Computed values

monoclinic GeHf2N4 (P21/m, No. 11) by GGA-PBE → volume 15.1 Å³/atom
monoclinic LaScSi2O7 (C2, No. 5) by GGA-PBE → volume 13.1 Å³/atom
WMo3N4 (P2/m), +1% uniaxial strain along [010] by PET-OMat-S (machine-learned potential) → volume 10.1 Å³/atom
tetragonal Fe4CoNi5 (P4/mmm, No. 123) by PET-OMat-S (machine-learned potential) → volume 11.1 Å³/atom
rhombohedral yttrium(III) fluoride (R-3c, No. 167) by RPBE (remark: doubtful) → volume 21.4 Å³/atom; vs experiment: YF3 (Pnma): volume = 11.96 Å³/atom (diffraction)
tetragonal Sr3Fe2O5Br2 (I4/mmm, No. 139), ε_biax = +0.5% in the (001) plane by PBE+D3(BJ) (remark: not the ground state) → volume 16.4 Å³/atom; vs experiment: unstrained Sr3Fe2O5Br2 (I4/mmm): volume = 16.56 Å³/atom (diffraction)
monoclinic GeSi3O8 (C2, No. 5), ε_biax = -2% in the (001) plane by GGA-PBEsol → volume 14.0 Å³/atom
trigonal Sn3Ge5 (P3m1, No. 156), ε_[1-100] = +2%, uniaxial by PET-OMat-S+D3(BJ) (machine-learned potential) → volume 27.9 Å³/atom
monoclinic CoV2Se4 (C2/m, No. 12), ε_[100] = +1%, uniaxial by GGA-PBEsol → volume 16.2 Å³/atom
trigonal CaZn2P2 (P-3m1, No. 164) by GGA-PBEsol → volume 18.5 Å³/atom; vs experiment: volume = 19.31 Å³/atom (diffraction)
hexagonal SiSn (P63mc, No. 186), ε_[1-100] = +2%, uniaxial by GFN1-xTB (tight binding) → volume 27.7 Å³/atom
monoclinic PtNi3Si4 (Pm, No. 6), ε_biax = -2.4% in the (001) plane by GGA-PBEsol → volume 12.3 Å³/atom
monoclinic HfTi3O8 (Cm, No. 8) by MACE-MPA-0 (machine-learned potential) → volume 13.0 Å³/atom
monoclinic La4Y2O9 (C2/m, No. 12), ε_biax = -0.75% in the (001) plane by r²SCAN → volume 15.2 Å³/atom
MoCoAl10 (R-3) by MACE-MPA-0 (machine-learned potential) → volume 14.7 Å³/atom
cubic germanium(II) selenide by TPSS → volume 21.8 Å³/atom; vs experiment: GeSe (Pnma): volume = 22.57 Å³/atom (diffraction)